Computed values

1. Zn2Rh4HfMg (space group #123), P4/mmm ordered phase, 100% dissimilar pairs: r2SCAN cell volume per atom 14.5 Å³ per atom
2. Rh8Zr (space group #139): GFN1-xTB (tight binding) C44 65.01 GPa, νH 0.329, longitudinal sound speed in the polycrystalline material 4.744 km s⁻¹, transverse elastic wave velocity in the polycrystal 2.396 km s⁻¹, θD from elastic constants 320.4 K
3. AlCu2AgTe4 (space group #121): r2SCAN density of states within about 0.2 eV of the Fermi energy 0.641 states/eV per atom, Voigt–Reuss–Hill shear modulus 9.80 GPa, Young's modulus (Voigt–Reuss–Hill average) 27.73 GPa, C11 60.49 GPa, C12 53.41 GPa, C13 49.50 GPa
4. Sn2Cs2O5 (space group #12): PBEsol cell volume per atom 19.8 Å³ per atom
5. VSrSbO6 (space group #2), P-1 ordered phase, 67% dissimilar pairs: PBEsol electron effective mass m* 2.79 m0
6. ordered Ge0.875Si0.125 (space group #8), +0.75% axial strain in the [100] direction: PET-OMAD-S (machine-learned potential) cell volume per atom 22.5 Å³ per atom
7. Rh3TiZr2 (space group #71): r2SCAN density of states within about 0.2 eV of the Fermi energy 0.442 states/eV per atom
8. TlAgS2 (space group #38): HSEsol theoretical E_gap 0.00 eV; vs lab value: TlAgS2 (phase not stated): band gap 1.1 eV
9. BiSF (space group P3m1): HSE06+D3 (remark: doubtful: it relaxed to a cell whose proportions differ from the given one's by over 8%) cell volume per atom 21.5 Å³ per atom
10. C23H11F5O2S2 (space group P-1), at 1 GPa: rVV10 cell volume per atom 9.9 Å³ per atom; vs lab value: C23H11F5O2S2 (P-1) at ambient pressure: volume 11.21 Å³/atom (293 K, diffraction)
11. Fe14MnSi (space group #65), uniaxially strained by +2.25% along [100], zero transverse strain: PBEsol density of states within about 0.4 eV of the Fermi energy 1.026 states/eV per atom, spin polarization near the Fermi level 25.13 %, maximum site-projected spin moment 2.292 μB, longitudinal stress in uniaxial tension (+) or compression (−) 6.291 GPa
12. Bi2CuZr6 (space group #189): PBEsol min. optical phonon freq. at Γ (imag. as negative) 76.68 cm-1
13. CuSrSCl (space group #129): WC (remark: doubtful: it includes the strain energy of another functional's geometry) formation energy from the elements -1.41 eV atom⁻¹
14. PdNb3Ta2 (space group #65): r2SCAN+rVV10 density of states within about 0.2 eV of the Fermi energy 0.875 states/eV per atom
15. PbCdAgCuSe2Te2 (space group #1): vdW-DF-C09 theoretical E_gap 0.00 eV
16. Pd3V (space group #194): PBEsol cell volume per atom 14.1 Å³ per atom; vs lab value: Pd3V (I4/mmm): volume 14.34 Å³/atom (diffraction)
17. KTiTe2 (space group R3m): r2SCAN maximum site-projected spin moment 0.986 μB
18. copper(II) metavanadate (CuV2O6) (space group #38): r2SCAN formation energy from the elements -2.06 eV atom⁻¹
19. Cu2BaGeS4 (space group #23): HSE06 theoretical lowest direct band-gap energy E_dir 1.872 eV, mh* (harmonic average over directions) 0.594 m0; vs lab value: Cu2BaGeS4 (P3121): band gap 2.47 eV (powder)
20. Bi2SnZn (space group #59): r2SCAN cell volume per atom 27.5 Å³ per atom
21. SnW2Ta (space group #40): r2SCAN lattice parameter a 5.168 Å, cell length b 7.311 Å, lattice parameter c 7.303 Å, density 16.07 g cm⁻³, ⟨dNN⟩ 2.655 Å
22. Ti2Ir2In (space group P4/mbm): PBEsol formation energy from the elements -0.66 eV atom⁻¹
23. AlB2-type molybdenum diboride, -1.5% biaxial strain parallel to (11-20): r2SCAN density of states within about 0.2 eV of the Fermi energy 0.460 states/eV per atom, Fermi-surface average of vF 6.878 10⁵ m/s, energy difference ΔE with respect to the unstrained lattice 8.026 meV atom⁻¹, mean in-plane stress (negative in compression) -10.12 GPa
24. AuSi4 (space group #68): rSCAN formation energy from the elements 0.41 eV atom⁻¹